Calculated properties

When lithium vanadium oxide (LiV3O4) [No. 91] is calculated with r2SCAN+U, the bulk modulus B_0 is 166 GPa.
When Ac2O2Se [No. 139] is calculated with r2SCAN+rVV10, the bulk modulus B_0 is 70 GPa.
When Zr7N8 [P-1] is calculated with r2SCAN, the bulk modulus B_0 is 234 GPa.
When intermetallic CuZn [No. 198] is calculated with r2SCAN, the bulk modulus B_0 is 125 GPa. Experiment gives CuZn (Pm-3m) a bulk modulus of 116.2 GPa (from measured elastic constants).
When Fe3Sn7 [Im-3m] is calculated with r2SCAN, the bulk modulus B_0 is 59 GPa.
We ran r2SCAN+rVV10 on copper niobium telluride (Cu3NbTe4) [No. 111] and found that its bulk modulus B_0 is 52 GPa.
When zirconium vanadium oxide (Zr2VO5) [No. 9] is calculated with r2SCAN+U, the bulk modulus B_0 is 160 GPa.
We ran r2SCAN+rVV10 on zinc-blende BiGa and found that its bulk modulus B_0 is 45 GPa.
When Fe2P-type ZrO2 is calculated with r2SCAN, the bulk modulus B_0 is 278 GPa. Measurements on ZrO2 (phase not stated) find a bulk modulus of 212 GPa.
When copper rhenium oxide (Cu3Re4O12) [No. 204] is calculated with r2SCAN+U, the bulk modulus B_0 is 243 GPa.
When lithium hafnium oxide (Li2HfO3) [No. 15] is calculated with r2SCAN, the bulk modulus B_0 is 114 GPa.
We ran r2SCAN on MgCrAs [P4/nmm] and found that its bulk modulus B_0 is 74 GPa.
We ran r2SCAN+rVV10 on CuMg2InSe4 [Cm] and found that its bulk modulus B_0 is 55 GPa.
When intermetallic HfNb3Fe8 [No. 156] is calculated with r2SCAN, the bulk modulus B_0 is 167 GPa.
We ran r2SCAN+rVV10 on BeSi2O5 [No. 37] and found that its bulk modulus B_0 is 81 GPa.
We ran r2SCAN on Al2Ge2O7 [No. 2] and found that its bulk modulus B_0 is 236 GPa.